C14H14F2N2NiO10S2 (P-1): calculated and measured properties

### Volume
| source | value | notes |
|---|---|---|
| measured | 10.09 Å³/atom | 150 K, diffraction |
| r2SCAN+rVV10 | 9.59 Å³/atom | calculated |